Simulation summary

Crystal, Space group, Case, Method, Remark, Result, measured
MoWZr2N4, "Cm, no. 8", -, WC, "doubtful: the average over energy may be far from the value at the Fermi level itself, and can even change the other way", density of electronic states g(E) within roughly 0.2 eV on either side of the Fermi level 0.315 states/eV per atom, -
Si5C3Ge2, Imm2, +1% uniaxial strain along [001], PET-MAD-S 1.6 (machine-learned potential), -, E(ε) − E(0) 0.838 meV/atom; uniaxial tensile stress (negative in compression) 1.964 GPa, -
Co2FeWP2, "Pmc21, no. 26", -4.5% biaxial strain in the (001) plane, DFT-PBE, -, V/N 11 A^3/atom, -
Cu4ICl3, "P-43m, no. 215", -3% biaxial strain in the (111) plane, PBE0, "doubtful: the pseudopotential, basis or grid may have caused an error", theoretical bandgap 2.4 eV, -
Al2Y2GeSi, "C2/m, no. 12", "+3% biaxial strain in the (100) plane, other dimensions held", DFT-PBE, -, mean nearest-neighbor separation 2.834 Å; minimum first-shell distance around Si 2.729 Å; longest Si–X distance (X = first-shell neighbor) 3.106 Å, -
K2Zn6O7, P42/mnm, "-2.4% biaxial strain in the (001) plane, other dimensions held", MACE-MPA-0 (machine-learned potential), -, E(ε) − E(0) 9.542 meV/atom; mean in-plane stress (negative in compression) -4.921 GPa, -
RuCuAl2, P4/mmm, -3% biaxial strain in the (100) plane, PET-OMat-S (machine-learned potential), -, lowest ω_opt(Γ) (< 0 if imaginary) 148.6 cm-1, -
Ru2ZrBa3O9, "P4/mmm, no. 123", -, DFT-PBEsol, -, density of electronic states g(E) within roughly 0.4 eV on either side of the Fermi level 0.385 states/eV per atom; degree of spin polarisation around E_F -10.63 %; maximum spin magnetic moment on a single atom 1.266 μB, -
MnNaAs, "P4/nmm, no. 129", +2.4% biaxial strain in the (110) plane, DFT-PBE, doubtful: the gap is so narrow that the bands may be inverted, m_e* 1.81 m0, -
RuGe, "Pm-3m, no. 221", -2.4% uniaxial strain along [001], DFT (LDA), -, V/N 13 A^3/atom, -
PdPtMn2, "Pmmm, no. 47", -, DFT-PBE, -, magnetic moment 0.0 μB per atom, -
Al4SiO8, "C2/m, no. 12", at 1.5 GPa, revTPSS, -, m_e* 0.39 m0, -
AuYTe2, R3m, -, PW91, doubtful, density of electronic states g(E) within roughly 0.2 eV on either side of the Fermi level 0.282 states/eV per atom, -
Hf3VC4, Pm-3m, -, DFT-r2SCAN, -, Hill-averaged Poisson ratio 0.197; polycrystalline longitudinal elastic wave velocity v_l 6.790 km/s; shear sound speed (polycrystalline) 4.170 km/s; Debye characteristic temperature from elastic data 604.3 K, -
B2 NiAl, -, -, DFT-PBE, -, V/N 12 A^3/atom, volume 11.96 Å³/atom (diffraction)
rock-salt InN, Fm-3m, -, DFT-r2SCAN, -, theoretical E_g (direct) 1.335 eV, "InN (wurtzite, P63mc): band gap 0.7 eV (298 K, approximate)"
Zn5S2Te3, "R3m, no. 160", -1.5% uniaxial strain along [1-100], DFT-PBEsol, -, length of lattice vector a 4.058 Å; unit-cell edge length c 50.32 Å; ρ 5.317 g cm⁻³; mean nearest-neighbor separation 2.434 Å; minimum first-shell distance around Zn 2.310 Å; longest Zn–X distance (X = first-shell neighbor) 2.625 Å, -
PX-phase PTO, -, "+2% biaxial strain in the (110) plane, other dimensions held", DFT-PBEsol, -, m_e* 0.99 m0, -
AgMnAl2, "P4/mmm, no. 123", on the lattice of Al2MnCu, DFT-PBE, -, "mean nearest-neighbor separation 2.533 Å; ⟨d_NN⟩ (Ag site, 12-fold coordination) 2.768 Å", -
SiTiN, "Pmn21, no. 31", -, DFT-PBEsol, -, enthalpy of formation -0.6 eV atom⁻¹, -
PdPtSi2, "Pm, no. 6", -, DFT-r2SCAN, -, density of electronic states g(E) within roughly 0.4 eV on either side of the Fermi level 0.248 states/eV per atom, -
Al7N2P3As2, "Cm, no. 8", at 1.5 GPa, GFN1-xTB (tight binding), -, V/N 18 A^3/atom, -
CdPbSTe, "R3m, no. 160", -, DFT-PBE, without LO-TO splitting, maximum zone-center phonon frequency (no LO-TO splitting) 168 cm-1, -
CsCl-type RuHf, -, -, DFT-PBEsol, -, density of electronic states g(E) within roughly 0.2 eV on either side of the Fermi level 0.216 states/eV per atom, -